{"compound": "RbTaSI4", "space_group": "C2, monoclinic", "method": "DFT-PBEsol", "volume per atom [Å³ per atom]": 36.4}
{"compound": "Ni4AgSb", "space_group": "C2/m, monoclinic", "method": "MACE-MPA-0 (machine-learned potential)", "volume per atom [Å³ per atom]": 13.4}
{"compound": "Si6Ge5C", "space_group": "P31m, trigonal", "method": "hybrid DFT (HSE06)", "volume per atom [Å³ per atom]": 19.0}
{"compound": "NbCo2Zn", "space_group": "Fm-3m, cubic", "method": "N12", "volume per atom [Å³ per atom]": 12.5}
{"compound": "InGaPAs", "space_group": "Pmm2, orthorhombic", "system": "-3.6% uniaxial strain parallel to [001]", "method": "PET-OMat-S+D3(BJ) (machine-learned potential)", "volume per atom [Å³ per atom]": 23.9}
{"compound": "LuSeH", "space_group": "P-6m2", "method": "r2SCAN+D4", "volume per atom [Å³ per atom]": 15.3}
{"compound": "MgGaBi", "space_group": "F-43m, cubic", "method": "WC", "volume per atom [Å³ per atom]": 26.9}
{"compound": "SnSi5", "space_group": "Imm2, orthorhombic", "system": "-3% uniaxial strain parallel to [001]", "method": "DFT-PBEsol", "volume per atom [Å³ per atom]": 21.8}
{"compound": "NaCdAs", "space_group": "F-43m", "method": "DFT (LDA)", "volume per atom [Å³ per atom]": 22.0, "observed": "NaCdAs (Pnma): volume = 22.71 Å³/atom (diffraction)"}
{"compound": "CsRbHfBr4I2", "space_group": "Cm, monoclinic", "method": "MS-PBEl", "volume per atom [Å³ per atom]": 45.0}
{"compound": "TaPd", "space_group": "P4/nmm, tetragonal", "system": "-0.8% uniaxial strain parallel to [100]", "method": "DFT (r2SCAN)", "volume per atom [Å³ per atom]": 16.4}
{"compound": "CaPbCdO2I2", "space_group": "Cm, monoclinic", "method": "DFT (r2SCAN)", "volume per atom [Å³ per atom]": 25.0}
{"compound": "TaNb3C2Sb2", "space_group": "P3m1, trigonal", "method": "hybrid DFT (HSE06)", "volume per atom [Å³ per atom]": 15.7}
{"compound": "Ga2SnGeSe2", "space_group": "R3m, rhombohedral", "method": "r2SCAN+rVV10", "volume per atom [Å³ per atom]": 26.1}
{"compound": "Zr4FeNi", "space_group": "P4/mmm, tetragonal", "method": "hybrid DFT (HSE06)", "remark": "doubtful", "volume per atom [Å³ per atom]": 19.3}
{"compound": "ZrGeO4 (zirconium germanate)", "space_group": "Cmmm, orthorhombic", "method": "DFT (r2SCAN)", "volume per atom [Å³ per atom]": 11.1, "observed": "ZrGeO4 (I41/a): volume = 10.41 Å³/atom (diffraction)"}